Simulation summary

Crystal  Symmetry  Method  Bulk modulus [GPa]  experiment
tetragonal Ge2 Ru2 Tb1  I4/mmm, No. 139  r2SCAN  148  -
alpha-Ti  P63/mmc, No. 194  PBEsol  119  bulk modulus = 105 GPa